Simulation summary

crystal; symmetry; system; functional; remark; result; lab value
M'-YTaO4; P2/c; (010) surface, 10.8 Å film; HSE06@PBE; -; calculated minimum vertical band gap 6.176 eV; bulk YTaO4 (C2/c): band gap 5.0 eV (transmittance)
PdPtSi2; Pmc21, #26; -; rev-vdW-DF2; -; density of states N(E) averaged over approximately EF ± 0.4 eV 0.246 states/eV per atom; -
Mo2WS6; Cm, #8; free-standing 2D crystal, 1 layer; PBE+D3(BJ); -; formation energy -0.91 eV atom⁻¹; -
Ga2CS; R3m; neutral Ga vacancy (4-fold site), 28-atom cell, from the pure elements; rVV10; doubtful: it includes the strain energy of another functional's geometry; formation energy E_f 2.20 eV; -
GeSc2Se2Te2; Imm2, #44; -; GGA-PBEsol; -; "lattice parameter a 5.602 angstrom; b lattice parameter 5.690 angstrom; unit-cell edge length c 11.14 angstrom; density ρ 5.385 g/cm³; avg. NN distance rNN 2.693 angstrom; minimum distance between any two atoms 2.604 angstrom"; -
HfNb3Ti2C6; C2/m; (100) surface, 6.6 Å film; LDA; -; calculated electronic band gap 0.00 eV; -
CrMo2TaN4; P3m1, #156; neutral Ta_Cr center, 32-atom cell, from the pure elements; AM05; doubtful: it includes the strain energy of another functional's geometry; formation energy E_f -0.95 eV; -
Mg2SnSiN4; P21; -; GGA-PBEsol; doubtful; hole effective mass mh* harmonically averaged over directions 1.825 m0; -